formula; space group; theory; remark; volume [Å³/atom]; expt.
Na2PtSe2; Cmc21; GGA-PBEsol; -; 22.3; -
Nb4Fe2NiPtSn4; I-4; GGA-PBEsol; -; 17.9; -
ordered ZrTe₀.₅Se₁.₅; Cm; HSE; -; 22.5; -
CsMgTlTe₂; C2/m; GGA-PBEsol; -; 39.1; -
RbInS₂; R3̄m; HSE; -; 25.3; RbInS2 (C2/c): volume = 29.33 Å³/atom (diffraction)
tetragonal strontium titanate; -; HSE; -; 11.8; volume = 11.84 Å³/atom (diffraction)
Ca2La3Ir2; C2/m; r²SCAN; -; 30.4; -
ordered Hf₀.₅Ti₀.₅NiSi; Amm2; SevenNet-l3i5 (machine-learned potential); doubtful: it relaxed to a cell whose proportions differ from the given one's by over 8%; 14.4; -
Pd₄Au₂Cu₅; C2/m; EAM (force field); -; 14.0; -
V₃Mo; Immm; r²SCAN; -; 13.8; -
CaTi₂N₃; Immm; PET-MAD-S 1.6 (machine-learned potential); -; 11.8; -
Ta₅Te₄; I4/m; HSE; -; 21.3; -
BaAlGaO₄; P6₃; SevenNet-0+D3(BJ) (machine-learned potential); -; 15.6; -
AgSnInSe₃; Cmcm; r2SCAN+rVV10; -; 24.8; -
Mg₂MnCl₆; C2/m; rVV10; -; 22.5; -
La₃Si₂C₂; I4/mmm; GGA-PBEsol; -; 20.7; -
YOBr (yttrium oxybromide); P4/nmm; GGA-PBEsol; -; 20.2; -
Cs₂NiPdC₄N₄Br₂; I4/mmm; r2SCANh; -; 22.7; -
MgSiSbAs; I2₁2₁2₁; LDA; -; 26.2; -
SrMgBiI; R3̄m; LDA; -; 34.9; -
Al₂Se₃ (aluminum selenide); Cmc2₁; LDA; -; 22.2; Al2Se3 (Cc): volume = 24.63 Å³/atom (diffraction)
Fe₂Pt₂Ni₃; C2/m; GGA-PBEsol; -; 12.3; -
wurtzite mercury telluride; P6₃mc; GGA-PBEsol; -; 34.6; HgTe (F-43m): volume = 33.70 Å³/atom (diffraction)
Cu₂Sb₂Se₅; C2/m; vdW-DF2; -; 28.9; -